Calculated properties

* monoclinic Mg2Hg2SeTe3 (Pm, monoclinic): GGA-PBEsol shear modulus (Hill average) 11.79 GPa, Young's modulus (Hill average) 32.21 GPa
* (11-20) rhombohedral PtTe surface (R-3m, rhombohedral), 7.9 Å thin film: SevenNet-l3i5 (machine-learned potential) surface energy 0.66 J/m2
* monoclinic HfSSe (Cm, monoclinic): PBE0@PBE calculated smallest direct gap 2.224 eV
* Co4GeSi3 (R3), neutral Si-on-Ge antisite, 32-atom cell: GGA-PBE mean outward shift of the defect site's first shell of neighbours -0.027 Å, largest shift of a host atom 0.037 Å
* tetragonal SnPbS2 (P4/mmm, tetragonal): PBE0 (remark: doubtful: it includes the strain energy of another functional's geometry) energy of mixing from PbS and SnS in the Fm-3m structure 18.55 meV/atom
* (0 0 1) orthorhombic SrMgO2 surface (Pnma, orthorhombic), 17.1 Å thin film: RPBE electron affinity 2.63 eV
* cubic NiCu3 (Fm-3m, cubic), Fe at the Ni position, 1 out of 8: r2SCAN meta-GGA density of states within about 0.4 eV of the Fermi level 0.493 states/eV per atom, spin polarisation near the Fermi level -7.38 %, net spin moment of the cell 2.238 μB, largest spin moment on one atom 3.005 μB
* 2H-WSSe, isolated sheet, 1L nanosheet: r²SCAN+rVV10 (remark: doubtful) electron affinity 4.02 eV
* β-GaS: GLLB-SC calculated smallest direct gap 2.745 eV; vs observed: smallest direct gap = 2.79 eV (powder, diffuse reflectance)
* rhombohedral Al2InGaO6 (R3, rhombohedral): SevenNet-l3i5+D3(BJ) (machine-learned potential) volume 9.8 Å³/atom
* trigonal Hf2Se3Te (P3m1, trigonal): DFT-LDA density of states within about 0.4 eV of the Fermi level 0.173 states/eV per atom
* tetragonal GaB2P3 (I-4m2, tetragonal), Ge at the P position (next to 2 B), 1 out of 15: GGA-PBE lattice constant a 3.386 Å, lattice constant c 15.17 Å, mean distance from the doped site to its 2 nearest neighbours 2.092 Å, change in volume per atom 0.619 %
* rhombohedral Ga3In2Sb5 (R3m, rhombohedral), neutral Sb vacancy (site 1 of 5), 30-atom supercell, elemental reference states: GGA-PBE (remark: doubtful: it includes the strain energy of another functional's geometry) formation energy 0.98 eV
* (1 0 0) monoclinic AlCu surface (C2/m, monoclinic), 11.3 Å thin film: DFT-LDA work function 4.79 eV
* cubic Ta3NbC4 (Pm-3m, cubic): DFT-LDA energy of mixing from TaC and NbC in the Fm-3m structure -2.284 meV/atom
* W3Ge2Si4, film with its surfaces parallel to the (100) planes, thickness ≈ 12 Å, indexed as {112} in the underlying tetragonal cell: revPBE work function 4.56 eV
* monoclinic Ru2GeSi (P21, monoclinic): PET-OMAD-S (machine-learned potential) shear modulus (Hill average) 84.30 GPa, Young's modulus (Hill average) 219.4 GPa, Poisson's ratio (Hill average) 0.302, longitudinal speed of sound in a polycrystal 5.637 km/s, transverse speed of sound in a polycrystal 3.004 km/s, elastic Debye temperature 420.1 K
* hexagonal TiGeO4 (P63mc, hexagonal): rigid-ion Morse (force field) (remark: doubtful: the cell and its end members may not have kept one structure) energy of mixing from TiO2 and GeO2 in the P63/mmc structure 0.756 meV/atom
* triclinic LiGaMo2O8 (P-1, triclinic), neutral O vacancy (site 6 of 8), supercell of 24 atoms: GGA-PBEsol largest shift of a host atom 0.291 Å
* trigonal Mg3H4Se5 (P-3m1, trigonal), neutral H vacancy (site 2 of 2), supercell of 36 atoms: PBE+D3(BJ) mean outward shift of the defect site's first shell of neighbours -0.274 Å, largest shift of a host atom 0.555 Å
* rhombohedral Cd2Zn2SeTe3 (R3m, rhombohedral), S at the Se position, 1 out of 4: GGA-PBE lattice constant a 4.436 Å, lattice constant c 43.58 Å, mean distance from the doped site to its 4 nearest neighbours 2.611 Å, change in volume per atom -0.817 %
* (0 0 1) rutile-type SiO2 surface, 9.4 Å thin film: r²SCAN+rVV10 (remark: doubtful: it includes the strain energy of another functional's geometry) surface energy 3.25 J/m2; vs observed: SiO2 (phase not stated): mean surface energy = 0.287 J/m² (surface free energy in vacuo)
* SnPtTe4, film with its surfaces parallel to the (110) planes, ~11 Å thick ({100} of the parent cubic lattice), outermost Pt replaced by Ti: HSE06 hybrid DFT electron affinity 4.52 eV
* monoclinic ZrTi2N3 (P2/m, monoclinic): DFT-LDA density of states within about 0.4 eV of the Fermi level 0.395 states/eV per atom
* (11-20) trigonal LuY2Ni3Sb3 surface (P3m1, trigonal), 4.5 Å thin film: PET-OMat-S+D3(BJ) (machine-learned potential) surface energy 1.54 J/m2
* NiFe, film with its surfaces parallel to the (001) planes, ~9 Å thick ({10-10} of the parent hexagonal lattice), outermost Fe replaced by Ru: LDA (VWN) density of states within about 0.2 eV of the Fermi level 1.425 states/eV per atom, spin polarisation near the Fermi level -24.97 %, largest spin moment on one atom 2.559 μB
* SnO2, (001) film, about 8 Å thick, with Se for the outermost O: GGA-PBEsol electron affinity 5.31 eV
* (0 1 0) C54 TiSi2 surface (Fddd, orthorhombic), 8.2 Å thin film: GGA-PBEsol mean distance to the nearest neighbour 2.496 Å, distance between the film's outermost nuclei 7.099 Å, shortest distance between two atoms 2.485 Å
* (1 1 0) B2 CsI surface, 15.9 Å thin film: GGA-PBE calculated band gap 3.52 eV; vs observed: bulk CsI (Pm-3m): band gap = 6.37 eV
* Ag, film with its surfaces parallel to the (111) planes, ≈12-Å-thick layer: GGA-PBEsol density of states within about 0.2 eV of the Fermi level 0.277 states/eV per atom
* tetragonal Mn2CoAu (P4/mmm, tetragonal): GGA-PBEsol (remark: not the ground state) net magnetic moment 2.22 μB/atom
* monoclinic Ga4AlP2As3 (Cm, monoclinic), Ge at the As position (site 2 of 3), 1 out of 9: AM05 calculated widest gap near the Fermi level 0.830 eV, calculated gap between filled and empty levels 0.000 eV